Computed values

formula	symmetry	system	method	remark	result	measured
rhombohedral Pb2CdSnSe4	R-3m, No. 166	-	r²SCAN	-	volume 27.2 Å³/atom	-
tetragonal Mn2FeAl3	P4/mmm, No. 123	(001) plane strained biaxially by +2%, remaining dimensions unchanged	GGA-PBEsol	doubtful	energy relative to the unstrained cell 10.71 meV/atom	-
In4AlP2Sb3	C2	-	HSE06	-	theoretical band gap 0.90 eV	-
triclinic ordered Ba2CN2BrI0.5Cl0.5	P1, No. 1	-	SCAN	doubtful: it includes the strain energy of another functional's geometry	formation energy -1.71 eV/atom	-
tetragonal In2SnS	I-42d, No. 122	+3% equibiaxial strain in (001)	MACE-MPA-0+D3(BJ) (machine-learned potential)	-	energy relative to the unstrained cell 8.528 meV/atom; mean in-plane stress, positive in tension 1.479 GPa	-
orthorhombic Au2CoGeS4	Pmn2_1, No. 31	ferromagnetic	r²SCAN	-	formation energy -0.22 eV/atom	-
CaCoNiGe2	I-4m2	-	HSEsol	-	theoretical band gap 0.00 eV	-
ScAl3C3	P63/mmc	-	PET-OMat-S (machine-learned potential)	without LO-TO splitting	highest zone-center phonon 767 cm-1	-
monoclinic GeSe3	P2_1/m, No. 11	-0.8% equibiaxial strain in (001)	vdW-DF-C09	-	density of states within about 0.2 eV of the Fermi level 0.081 states/eV per atom	-
ZrHf2Se4Te2	P3m1	-	r²SCAN+rVV10	-	density 6.919 g/cm³; mean distance to the nearest neighbour 2.722 Å; lattice constant a 3.827 Å; lattice constant c 19.29 Å; mean distance from the Hf site to its 6 nearest neighbours 2.726 Å	-
triclinic BiSb3P4S4	P1, No. 1	-	rVV10	-	volume 27.2 Å³/atom	-
Hf2B3C	Imm2	-2% uniaxial strain along [010]	r²SCAN	-	density of states within about 0.2 eV of the Fermi level 0.275 states/eV per atom; energy relative to the unstrained cell 3.628 meV/atom; uniaxial stress, positive in tension -5.838 GPa	-
hexagonal La3Pt2AuIn3	P-62m, No. 189	-	r²SCAN	without LO-TO splitting	highest zone-center phonon 148 cm-1	-
CoNiCu6	Cmmm	-	GGA-PBEsol	-	formation energy 0.09 eV/atom	-
L12 TiPt3	Pm-3m, No. 221	uniaxial strain ε = +0.5% along [001]	rMS-RPBEl	-	mean Fermi velocity 2.867 10⁵ m/s; energy relative to the unstrained cell 0.255 meV/atom; uniaxial stress, positive in tension 1.222 GPa	-
urea (CH4N2O)	P-42_1m, No. 113	at 1 GPa	HISS	-	theoretical smallest direct gap 7.570 eV; hole mass (harmonic mean over directions) 4.407 m_e	CH4N2O (P-421m) at ambient pressure: optical gap 6.18 eV (optical data)